First-principles data

Task: estimate the r²SCAN result for Hf12Ta2Sn in R-3.
Answer: bulk elastic modulus 118 GPa

Q: What does r²SCAN give for CaAl2SiO6 in P-1?
A: The atomic volume is 11 Å³/atom.

Task: estimate the r²SCAN result for half-Heusler MgPtSb in F-43m.
Answer: volumetric mass density 9.09 g/cc, atomisation energy per atom 4.10 eV atom⁻¹ and total DOS at the Fermi energy 0.40 per eV per atom

Q: What does r²SCAN give for Ni4Be4P in P63/mmc?
A: The atomic volume is 9 Å³/atom.

Task: estimate the r²SCAN+rVV10 result for NaPdCrF6 in R3.
Answer: formation energy -2.5 eV atom⁻¹

Q: What does r²SCAN+rVV10 give for Rb4BaS3 in Imm2?
A: The net magnetization is 0.0 μB per atom.

Task: estimate the r²SCAN+rVV10 result for RbBa3N in P63/mmc.
Answer: volumetric mass density 3.17 g/cc, atomisation energy per atom 2.78 eV atom⁻¹ and total DOS at the Fermi energy 0.77 per eV per atom

Task: estimate the r²SCAN+rVV10 result for potassium hexafluoropalladate(IV) in P-3m1.
Answer: net magnetization 0.0 μB per atom

Q: What does r²SCAN give for NaSnBi in P63mc (no spin)?
A: The volumetric mass density is 5.81 g/cc, the atomisation energy per atom is 2.44 eV atom⁻¹ and the total DOS at the Fermi energy is 0.09 per eV per atom.

Q: What does r²SCAN give for SrCuF6 in R-3m?
A: The atomic volume is 12 Å³/atom.

Task: estimate the r²SCAN+rVV10 result for Cs2PaF7 in Pmmn.
Answer: net magnetization 0.0 μB per atom

Q: What does r²SCAN+U+rVV10 give for iron carbonate in C2/c?
A: The net magnetization is 0.0 μB per atom.

Task: estimate the r²SCAN+rVV10 result for K2PdBr2Cl2 in C2.
Answer: theoretical Eg 1.8 eV

Q: What does HSE give for Lu4Bi2O9 in C2/m?
A: The theoretical smallest direct gap is 4.18 eV.

Task: estimate the r²SCAN result for MgMnSe2 in Pnnm.
Answer: net magnetization 0.0 μB per atom

Task: estimate the r²SCAN+U result for bismuth chromite in Fd-3m.
Answer: atomic volume 12 Å³/atom
As measured, BiCrO3 (C2/c) has a volume of 11.77 Å³/atom (50 K, diffraction).

Q: What does r²SCAN+rVV10 give for TlBS3 in P21/c?
A: The shear modulus of elasticity is 14 GPa and the E-modulus is 36 GPa.

Task: estimate the r²SCAN result for Sr2Cu2O5 in Pmmm.
Answer: formation energy -1.7 eV atom⁻¹

Q: What does B3LYP give for Mn2VO6 in P42/mnm?
A: The theoretical Eg is 2.3 eV.

Task: estimate the HSE result for Ba2SiP4 in I-42d.
Answer: theoretical smallest direct gap 1.95 eV

Task: estimate the r²SCAN result for CoFe3Se4 in P-42m.
Answer: largest atomic magnetic moment 3.12 Bohr magnetons and volume magnetization μ0M 0.07 T

Q: What does r²SCAN give for ThFeC in P42/mmc?
A: The current spin polarization along the optimal direction is 0.0 %, the largest altermagnetic band splitting is 0.00 eV and the average altermagnetic (AM) splitting of opposite-spin bands is 0.000 eV.

Task: estimate the r²SCAN+U result for ferroferric oxide in Cm.
Answer: formation energy -1.6 eV atom⁻¹
In the lab, Fe3O4 (Fd-3m) shows a formation enthalpy of -1118.4 kJ/mol.

Task: estimate the HSE result for GeI3 in R-3.
Answer: theoretical smallest direct gap 2.57 eV

Q: What does PBEsol+DMFT at 600 K with a fixed double counting give for full-Heusler Ni2TiSn (double counting: fixed, kelvin: 600)?
A: The share of the density of states projected onto magnetic ions at the poorer gap edge in dynamical mean-field theory (0 if there is no gap or a wide band sets it) is 0.0 %.

Task: estimate the r²SCANh result for Sr3SnTeS7 in P63.
Answer: formation energy -1.4 eV atom⁻¹

Q: What does r²SCAN give for barium oxide in F-43m?
A: The volumetric mass density is 4.90 g/cc and the atomisation energy per atom is 5.10 eV atom⁻¹.
Experimentally, BaO (Fm-3m) has a density of 5.992 g/cm³ and a cohesive energy of 5.12 eV per atom (atomization enthalpy at 298 K, from measured heats, thermochemical cycle).

Q: What does r²SCAN give for Cu3O4 in P4/m?
A: The theoretical smallest direct gap is 0.51 eV.

Q: What does HSE give for HgGaCl4 in C2/m?
A: The theoretical Eg is 3.7 eV.

Q: What does r²SCAN give for Pa2Ru3Os2B4 in Fmmm?
A: The atomic volume is 14 Å³/atom.

Q: What does r²SCAN give for τ-manganese aluminum?
A: The formation energy is -0.3 eV atom⁻¹.
When MnAl (phase not stated) is measured, the formation enthalpy is -43.4 kJ/mol.

Task: estimate the r²SCAN result for NaGaSi2O6 clinopyroxene.
Answer: volumetric mass density 3.89 g/cc, signed distance to the hull of all other phases (positive above) -20 meV per atom and atomisation energy per atom 5.72 eV atom⁻¹